A sheet of InGaSSe (in-plane ε_xx = ε_yy = -1.5%) was studied in HSE06, where its theoretical min. direct gap equals 2.475 eV. Within PBE+D3(BJ), W₅S₆Se₄ (Cm, No. 8) (-1.6% isotropic strain within the (001) plane) is found to have a theoretical min. direct gap of 1.310 eV. HfZr₂GeO₈ (P4̄m2, No. 115) was studied in PBEsol, where its theoretical min. direct gap equals 1.109 eV. CdZn₃S₃Se (R3m, No. 160) (+3% isotropic strain within the (0001) plane) was studied in HSE06@PBE, where its theoretical min. direct gap equals 2.218 eV. ScInN₂ (P4/mmm, No. 123) (-0.5% strain applied along the [100] axis) was studied in GW (G0W0@PBEsol), where its theoretical min. direct gap equals 1.419 eV. Within LDA, Li2BiNbO6 (R3) is found to have a theoretical min. direct gap of 1.697 eV. Within optB88-vdW, AgInBr₂ (P3̄m1, No. 164) (+4.5% isotropic strain within the (0001) plane) is found to have a theoretical min. direct gap of 1.585 eV. Within r2SCAN, YSc₅N₆ (Pmmm, No. 47) (-2% isotropic strain within the (001) plane) is found to have a theoretical min. direct gap of 0.232 eV. Within LDA, PbZn6S7 (R3m) is found to have a theoretical min. direct gap of 0.963 eV. LaAs (lanthanum arsenide) (F4̄3m, No. 216) was studied in PBE, where its theoretical min. direct gap equals 1.439 eV. Within PBEsol, SiO2 (P6222) is found to have a theoretical min. direct gap of 5.718 eV. In experiments on SiO2 (P42/mnm), the optical gap is 8.75 eV (single crystal, 290 K, optical absorption threshold). corundum-type chromia (10 GPa) was studied in PBE, where its theoretical min. direct gap equals 1.631 eV. In experiments on Cr2O3 (corundum, R-3c), the smallest direct gap is 3.2 eV (film, 300 K, UV-Vis-IR absorption). γ-silicon nitride (Fd3̄m, No. 227) (shear strain of +5.4% between the [001] and [110] directions) was studied in HSE06@PBE, where its theoretical min. direct gap equals 3.948 eV. In the lab, unstrained Si3N4 (Fd-3m) shows a band gap of 4.85 eV (powder, soft X-ray emission and absorption). InAlAsP (Pmm2, No. 25) (-2% isotropic strain within the (001) plane) was studied in LAK, where its theoretical min. direct gap equals 2.094 eV. Within PBE0@PBE, YNbO4 (P21/c) is found to have a theoretical min. direct gap of 4.787 eV. Experiment gives YNbO4 (monoclinic fergusonite, C2/c) a band gap of 4.55 eV (powder, UV-vis diffuse reflectance). CdHgS₂ (P3m1, No. 156) (-1% strain applied along the [0001] axis) was studied in HSE06@PBE, where its theoretical min. direct gap equals 1.162 eV. Within HSE06, GeSi₇ (P4̄3m, No. 215) is found to have a theoretical min. direct gap of 0.991 eV. AuBiCl₄ (C2/m, No. 12) was studied in PBEsol, where its theoretical min. direct gap equals 1.012 eV. Sn3SiO8 (C2/m) was studied in GW (G0W0@PBE), where its theoretical min. direct gap equals 2.982 eV. YLuSe₂F₂ (R3̄m, No. 166) was studied in PBE, where its theoretical min. direct gap equals 2.713 eV. SnSi₅C₆ (P3m1, No. 156) (+2% strain applied along the [0001] axis) was studied in HSE06@PBE, where its theoretical min. direct gap equals 3.113 eV. Within PBEsol, cubic lanthanum aluminate (Pm3̄m, No. 221) (+2% strain applied along the [001] axis) is found to have a theoretical min. direct gap of 3.312 eV. As measured, unstrained LaAlO3 (R-3c) has a band gap of 5.6 eV (single crystal, optical measurement). WS₂ (tungsten disulfide) (P6₃/mmc, No. 194) was studied in HSE06@PBE, where its theoretical min. direct gap equals 2.362 eV. Experiment gives it a smallest direct gap of 1.97 eV (spectroscopic ellipsometry). TiSiC₂ (P6₃mc, No. 186) was studied in PBEsol, where its theoretical min. direct gap equals 0.979 eV. Within r2SCAN, SrPbZr₂O₆ (Pmm2, No. 25) (+1.5% strain applied along the [010] axis) is found to have a theoretical min. direct gap of 3.817 eV. Within PBEsol+U, Ba₃HfTi₂O₉ (P4/mmm, No. 123) is found to have a theoretical min. direct gap of 2.309 eV. Within PBE0@PBE, SrH₂ (strontium hydride) (Pnma, No. 62) (at the lattice parameters of CaH₂) is found to have a theoretical min. direct gap of 5.730 eV. Within HSE06, cubic BaTiO3 (Pm-3m) is found to have a theoretical min. direct gap of 3.278 eV. As measured, it has a band gap of 3.41 eV (thermal gap from high-temperature equilibrium conductivity (above 600 C), conductivity minimum vs PO2). Ge₅SnN₈ (I4̄, No. 82) was studied in PBEsol, where its theoretical min. direct gap equals 1.078 eV. Within PBEsol, InAlP2 (P3m1) is found to have a theoretical min. direct gap of 1.545 eV. In experiments on In0.5Al0.5P (zincblende random alloy, F-43m), the smallest direct gap is 2.6 eV (film, low-temperature optical absorption). Within GLLB-SC, Ga₈Te₂Se₅S (P3m1, No. 156) (-1.5% strain applied along the [112̄0] axis) is found to have a theoretical min. direct gap of 0.647 eV. Within HSE06@PBE, AsNbO₄ (Pmn2₁, No. 31) (uniaxial [001] strain of +2.4%, laterally clamped) is found to have a theoretical min. direct gap of 4.154 eV.